compound & symmetry & theory & result & experimental value \\
\hline
β-RbCuC2 & - & r²SCAN & cell volume per atom 24.9 Å3/atom & volume 24.47 Å³/atom (diffraction) \\
MgZn3S4 & R3c & r²SCAN & mass per unit volume 4.13 g/cm³; E_compound − E_competing phases 220 meV per atom; cohesive energy of the solid 3.18 eV atom⁻¹ & - \\